perovskite LaZrO2N: theory against experiment

Band gap. Calculations give 3.18 eV with DD-RSH-CAM with spin-orbit coupling, 3.05 eV with G0W0 with spin-orbit coupling, 2.06 eV with r2SCAN meta-GGA, 2.03 eV with r²SCAN+rVV10, 3.07 eV with GW (G₀W₀@r²SCAN), 2.84 eV with HSE06 hybrid DFT and 1.72 eV with DFT (PBE). Experiment gives 2.8 eV.